Calculated properties

## zincblende BeO
WC results
cell volume per atom: 7.0 Å^3/atom
measured: BeO (P63mc): volume = 6.90 Å³/atom (diffraction)

## orthorhombic Cr₂Ni₃AuPd₂ (space group Fmmm, #69)
SevenNet-0 (machine-learned potential) results
cell volume per atom: 13.4 Å^3/atom